* Nb1 Si4 Ta1 Ti2 in No. 25: DFT-r2SCAN volume 15.1 Å³ per atom
* Cu1 Ni2 Sn1 in No. 156: DFT-r2SCAN volume 13.0 Å³ per atom; vs experiment: Cu1 Ni2 Sn1 (Fm-3m): volume = 13.05 Å³/atom (diffraction)
* wurtzite AlN in P63mc, -0.8% uniaxial strain along [0001]: DFT-PBE volume 10.7 Å³ per atom; vs experiment: unstrained AlN (P63mc): volume = 10.43 Å³/atom (diffraction)
* Mg (magnesium) in No. 225: DFT-PBE volume 23.1 Å³ per atom; vs experiment: Mg (P63/mmc): volume = 23.79 Å³/atom (diffraction)
* NASICON-type CaTi4P6O24: PET-OMAD-S (machine-learned potential) volume 13.0 Å³ per atom
* alpha-tin in No. 227, uniaxial [001] strain of +0.8%: GFN1-xTB (tight binding) volume 34.5 Å³ per atom; vs experiment: unstrained Sn (Fd-3m): volume = 34.19 Å³/atom (diffraction)
* Hf1 Si4 Ti2 Zr1 in No. 47: PET-OMAD-S (machine-learned potential) volume 15.7 Å³ per atom
* ordered In0.125Al0.875N in No. 8, uniaxial [100] strain of -0.8%: DFT-PBEsol volume 11.0 Å³ per atom
* TiSiO4 in Cmmm, +1% biaxial strain in the (001) plane: DFT-r2SCAN volume 9.2 Å³ per atom
* ordered In0.25Ga0.75As in No. 215, under biaxial strain of +1.2% in the (001) plane: PET-OMAD-S+D3(BJ) (machine-learned potential) volume 23.5 Å³ per atom
* ZrSiO4 (zirconium silicate) in No. 65: WC volume 10.3 Å³ per atom; vs experiment: ZrSiO4 (I41/amd): volume = 10.90 Å³/atom (diffraction)
* B1 Ga1 N1 Sb1 in No. 160, at p = 3 GPa: DFT-PBEsol volume 14.6 Å³ per atom